DFT results

[PET-MAD-S 1.6 (machine-learned potential)] Ti3C2Si (space group P63/mmc): volume = 12 Å³ per atom; vs expt.: volume = 11.96 Å³/atom (diffraction)
[GFN1-xTB (tight binding)] PtTiSe4 (space group No. 10), same cell size and shape as NbPtSe4: density of states within about 0.2 eV of the Fermi level = 0.711 states/eV per atom
[EAM (force field)] CuMg2 (space group No. 70), under uniaxial strain of +1% in the [010] direction (remark: doubtful: it relaxed to a cell whose proportions differ from the given one's by over 8%): volume = 20 Å³ per atom; vs expt.: unstrained CuMg2 (Fddd): volume = 18.22 Å³/atom (diffraction)
[HSEsol] TiO2 (space group No. 152), under uniaxial strain of -0.8% in the [1-100] direction: calculated band gap = 5.0 eV; vs expt.: unstrained TiO2 (anatase, I41/amd): band gap = 3.15 eV